First-principles data

Q: What does DFT (LDA) give for Ge$_4$Zn$_2$O$_4$Br$_3$Cl (space group P1)?
A: The computed band gap is 2.2 eV.

Q: What does DFT-HSE06 give for MgCd2Hg2Se5 (space group C2/m)?
A: The computed band gap is 0.0 eV.

Q: What does HSEsol+SOC give for Cd$_4$Sb$_2$S (space group I4/mmm)?
A: The computed band gap is 0.0 eV.

Task: estimate the vdW-DF-cx result for OsGaO4 (space group P21/c) (-1% biaxial strain in the (100) plane).
Answer: computed band gap 0.0 eV

Task: estimate the DFT-r2SCAN result for LiAg$_2$PSe$_4$ (space group I$\bar{4}$) (at the lattice parameters of LiAg$_2$SbSe$_4$).
Answer: computed band gap 1.1 eV

Q: What does DFT-HSE06 give for Pt$_2$Au (space group Fd$\bar{3}$m)?
A: The computed band gap is 0.0 eV.

Q: What does DFT-HSE06 give for MgZnPt6 (space group Fm-3m) (-2.4% biaxial strain in the (111) plane, other dimensions held)?
A: The computed band gap is 0.0 eV.

Task: estimate the DFT-PBEsol result for FeCoPd4Ni10 (space group C2/m) (-0.5% uniaxial strain along [010]).
Answer: computed band gap 0.0 eV

Q: What does WC give for molybdic anhydride (MoO$_3$) (space group P6/mmm)?
A: The computed band gap is 0.0 eV.
As measured, MoO3 (orthorhombic alpha-MoO3, Pnma) has a band gap of 3.2 eV.

Task: estimate the MS0 result for Re3VS4Te4 (space group R3m) (on the lattice of Re3SnS4Te4).
Answer: computed band gap 0.0 eV

Q: What does MS1 give for In2PbCl2Br2 (space group C2/m) (+2.4% biaxial strain in the (001) plane)?
A: The computed band gap is 1.9 eV.

Task: estimate the DFT-HSE06 result for BaSrAl$_4$O$_8$ (space group P$\bar{3}$1m).
Answer: computed band gap 6.2 eV

Task: estimate the SCAN+rVV10 result for scheelite-type ScVO4 (space group I41/a) (+0.5% biaxial strain in the (001) plane).
Answer: computed band gap 2.8 eV
Measurements on unstrained ScVO4 (I41/amd) find an optical gap of 3.49 eV (77 K, lowest band of the luminescence excitation spectrum).

Q: What does DFT-HSE06 give for SiGe4C3 (space group I-42m) (+1.5% biaxial strain in the (100) plane)?
A: The computed band gap is 1.0 eV.

Task: estimate the evGW@r2SCAN result for Sc$_6$TeO$_{12}$ (space group R$\bar{3}$) (at 8 GPa).
Answer: computed band gap 7.0 eV

Q: What does AM05 give for LaCu$_2$Ga (space group P6$_3$/mmc)?
A: The computed band gap is 0.0 eV.

Q: What does DFT-HSE06 give for hexalithium uranate (Li$_6$UO$_6$) (space group R$\bar{3}$m) (+3% strain along the [1$\bar{1}$00] axis, no transverse cell relaxation)?
A: The computed band gap is 4.0 eV.

Task: estimate the DFT (LDA) result for Cu$_2$NiSn (space group R3m).
Answer: computed band gap 0.0 eV

Q: What does DFT-HSE06 give for Sc3AuIn2 (space group P4/mmm)?
A: The computed band gap is 0.0 eV.

Task: estimate the GW (G0W0 from r2SCAN) result for Sc2In3Al2N7 (space group I4mm) (on the lattice of Sc2In3Ga2N7).
Answer: computed band gap 1.2 eV

Q: What does HISS give for YbPd$_3$B (space group Pm$\bar{3}$m)?
A: The computed band gap is 0.0 eV.

Q: What does WC give for ordered In$_{0.25}$Al$_{0.75}$P (space group Amm2) (+2% biaxial (100) strain at constant perpendicular cell length)?
A: The computed band gap is 1.2 eV.

Q: What does DFT (LDA) give for MnZnS$_2$ (space group P3m1) (spin polarization neglected)?
A: The computed band gap is 0.0 eV.

Task: estimate the B1WC result for Sn$_2$BiNbO$_6$ (space group R3).
Answer: computed band gap 2.8 eV

Task: estimate the optB88-vdW result for Si$_4$CSn$_2$Ge (space group P1).
Answer: computed band gap 0.0 eV

Task: estimate the GW (G0W0 from r2SCAN) result for Sb$_2$SSe$_2$ (space group R3m).
Answer: computed band gap 0.7 eV
Experimentally, Sb2SSe2 (alloy, Pnma) has a band gap of 1.25 eV (nanostructure, optical absorption).

Q: What does HSEsol give for Nb$_6$Sn$_2$As (space group P$\bar{6}$2m)?
A: The computed band gap is 0.0 eV.

Q: What does DFT-HSE06 give for Ga$_4$AlAs$_3$Sb$_2$ (space group Imm2)?
A: The computed band gap is 1.0 eV.

Q: What does DFT-HSE06 give for LiMnBi (space group P4/nmm) (remark: not the ground state)?
A: The computed band gap is 0.0 eV.

Task: estimate the DFT-PBEsol result for Au$_2$CuSn$_4$ (space group C2/m) (at 1 GPa).
Answer: computed band gap 0.0 eV

Q: What does MN12-SX give for carbon ditelluride (CTe$_2$) (space group P4$_2$/mnm) (at 2 GPa)?
A: The computed band gap is 0.7 eV.

Q: What does DD-r2SCANH give for Cs2TeI6 (space group Fm-3m)?
A: The computed band gap is 2.6 eV.
Experiment gives it a band gap of 1.5 eV (powder, 300 K, UV-vis absorption).